Computed values

## BCl3 (space group P63/m, hexagonal), at 2 GPa
HSE06+D3 results
theoretical direct band gap: 6.340 eV

## In2S2Se (space group I41md)
r²SCAN+D4 results
theoretical direct band gap: 2.155 eV

## ordered Ga0.25Al0.75P0.25As0.75 (space group Amm2, orthorhombic), -3% isotropic strain within the (001) plane
HLE17 results
theoretical direct band gap: 1.762 eV

## Cd2ZnSeTe2 (space group I-4m2, tetragonal), applied [001]–[100] shear of +1.2%
LDA results
theoretical direct band gap: 0.524 eV

## InAlN2 (space group R3m), -1.5% biaxial strain in the (10-10) plane
HSE06 results
theoretical direct band gap: 2.001 eV
lab value: Al0.5In0.5N (alloy, wurtzite, P63mc): optical gap = 2.56 eV (film, sputtered on sapphire, degenerate n-type 10^20-10^21 cm-3, Burstein-Moss shifted)

## CuPS3 (space group P42/mnm, tetragonal), at 8 GPa
HSE06 results
theoretical direct band gap: 2.251 eV
lab value: CuPS3 (P42/mnm) at ambient pressure: band gap = 2.2 eV (298 K, UV-vis diffuse reflectance)

## BeHgGeTe4 (space group I-4, tetragonal)
HISS results
theoretical direct band gap: 1.461 eV
orientationally averaged effective hole mass (harmonic average): 0.219 mₑ
Voigt–Reuss–Hill shear modulus: 22.81 GPa
Young's modulus (Voigt–Reuss–Hill average): 56.99 GPa
c11: 56.68 GPa
c12: 24.15 GPa

## ordered In0.2Al0.8Sb (space group I-4, tetragonal)
GW (G₀W₀@PBEsol) results
theoretical direct band gap: 1.712 eV